First-principles data

Hf₂TaCo₉ (space group R-3m), +1.5% (0001) biaxial strain by r2SCAN -> atomic volume 12 Å^3/atom
PdIr₃GeSi₃ (space group R3) by r2SCAN-L -> atomic volume 14 Å^3/atom
NbAg₃ (space group P4/nmm) by r2SCAN -> atomic volume 17 Å^3/atom
ZrS₂ (space group P6₃mc) by rev-vdW-DF2 -> atomic volume 23 Å^3/atom
Ba2Al2O5 (space group Immm) by PBEsol -> atomic volume 22 Å^3/atom
CaPt₂AlGa (space group P4/nmm) by r2SCAN -> atomic volume 18 Å^3/atom
YScCSe (space group P6₃mc) by r2SCAN -> atomic volume 18 Å^3/atom
RbAg₂AuS₂ (space group C2/m), ordering with C2/m symmetry, 33% of pairs unlike by PBEsol -> atomic volume 27 Å^3/atom
Hg₂NCl (space group P6₃/mmc) by PBEsol -> atomic volume 26 Å^3/atom
La3Te4 (space group I-43d), -2% uniaxial strain along [110] by r2SCAN -> atomic volume 33 Å^3/atom; vs experimental value: unstrained La3Te4 (I-43d): volume 31.88 Å³/atom (diffraction)
Ba₂ScBiO₆ (space group Fm-3m) by MACE-MPA-0 (machine-learned potential) -> atomic volume 15 Å^3/atom
La₃YSc₂O₆ (space group C2/m), uniaxial strain ε = +1% along [001] by PBEsol -> atomic volume 19 Å^3/atom
CaLa₂Ag₆ (space group P6/mmm), uniaxial strain ε = -1.6% along [11-20] by PBEsol -> atomic volume 23 Å^3/atom
HfSnPtTe₆ (space group Cm) by r2SCAN -> atomic volume 32 Å^3/atom
Ti₅CrMn₆ (space group Immm), uniaxial strain ε = +3% along [010] by MACE-MPA-0 (machine-learned potential) -> atomic volume 13 Å^3/atom
YPdGa (space group P-62m), -0.8% biaxial strain in the (0001) plane by PBEsol -> atomic volume 19 Å^3/atom
K6H2ClF3 (space group Cm) by r2SCAN+D3(BJ) -> atomic volume 21 Å^3/atom
MgSc₂SiO₆ (space group R-3) by MACE-MPA-0 (machine-learned potential) -> atomic volume 10 Å^3/atom
YTeF (space group P6₃/mmc) by SevenNet-0 (machine-learned potential) -> atomic volume 25 Å^3/atom
LaCsSe₂ (space group R-3m) by HSE06 -> atomic volume 36 Å^3/atom
stannite Cu2CdGeSe4 (space group I-42m), -1.5% biaxial strain in the (100) plane by PBEsol+D3(BJ) -> atomic volume 22 Å^3/atom
IrO2 (space group P42/mnm) by HSE06 -> atomic volume 10 Å^3/atom; vs experimental value: volume 10.68 Å³/atom (diffraction)
Pu2O2S (space group P-3m1), +2.4% uniaxial strain along [0001] by HSE06 -> atomic volume 18 Å^3/atom; vs experimental value: unstrained Pu2O2S (P-3m1): volume 18.13 Å³/atom (diffraction)
TaCr₄Al₃ (space group P4/mmm) by PET-OMat-S (machine-learned potential) -> atomic volume 14 Å^3/atom